Computed values

| crystal | space group | case | theory | remark | mean atomic volume [Å³/atom] | experiment |
|---|---|---|---|---|---|---|
| cubic TiCoPtZn | F-43m | - | GAM | not the ground state | 14.1 | - |
| monoclinic C2P4O4Se3 | C2/c | - | SevenNet-0+D3(BJ) (machine-learned potential) | - | 19.2 | - |
| BNH5Br | Cmc21 | - | SevenNet-l3i5+D3(BJ) (machine-learned potential) | - | 10.5 | - |
| rhombohedral Mg2ZrPbO6 | R3 | biaxially strained by +1% in the (0001) plane | DFT (PBEsol) | - | 11.9 | - |
| CsYS2 | P63/mmc | - | hybrid DFT (HSE06) | - | 29.0 | - |
| trigonal IrCo3Ni4Ge4 | P3m1 | - | MACE-MPA-0 (machine-learned potential) | - | 12.3 | - |
| LaAuTe2 | Pc | - | DFT (PBEsol) | - | 35.8 | - |
| cubic TiIrCu4 | F-43m | biaxially strained by -1.2% in the (001) plane | DFT (PBEsol) | - | 12.1 | - |
| K2OsBr6 | Fm-3m | -2% uniaxial strain along [111] | MACE-MPA-0 (machine-learned potential) | - | 33.4 | unstrained K2OsBr6 (Fm-3m): volume = 30.35 Å³/atom (diffraction) |
| monoclinic C10H8N2S2 | P21/c | at a pressure of 1 GPa | HSE06+D3 | - | 10.2 | C10H8N2S2 (P21/c) at ambient pressure: volume = 10.94 Å³/atom (153 K, diffraction) |
| tetragonal Ta3PdPt2 | P4/mmm | - | SOGGA11 | - | 16.4 | - |
| Ne | P63/mmc | at 1.5 GPa | PET-OMat-S+D3(BJ) (machine-learned potential) | doubtful: it relaxed to a cell whose proportions differ from the given one's by over 8% | 16.9 | - |
| orthorhombic La2AgAuGa4 | Amm2 | - | r2SCAN+rVV10+SOC | - | 20.8 | - |
| Sb4N6O | Pnnm | - | MACE-MPA-0 (machine-learned potential) | - | 23.0 | - |
| Cu3SF8 | C222 | - | DFT (r2SCAN) | - | 13.6 | - |
| TiNiCo2 | P4/mmm | at 2.5 GPa | MACE-MPA-0 (machine-learned potential) | - | 11.6 | - |
| hexagonal iron(II) sulfide | P-6m2 | - | SevenNet-l3i5 (machine-learned potential) | not the ground state | 12.4 | FeS (P-62c): volume = 15.08 Å³/atom (294 K, diffraction) |
| triclinic Zn2Si2AsP2Sb | P1 | - | PET-MAD-S 1.6 (machine-learned potential) | - | 21.5 | - |
| tetragonal ZnAu5P | P4/mmm | - | PET-OMat-S (machine-learned potential) | - | 17.9 | - |
| V11Co | Immm | -2.4% uniaxial strain along [001] | DFT (r2SCAN) | - | 12.8 | - |
| Ag4SnBi | F-43m | - | hybrid DFT (HSE06) | - | 21.4 | - |
| trigonal Au5In2Sn2 | P-3m1 | at a pressure of 2 GPa | PBEsol+D3(BJ) | - | 19.9 | - |
| triclinic Fe6PdPt3Ni4 | P1 | - | DFT (PBEsol) | - | 12.3 | - |
| tetragonal CoPd2Ni2 | I4mm | - | EAM (force field) | - | 12.7 | - |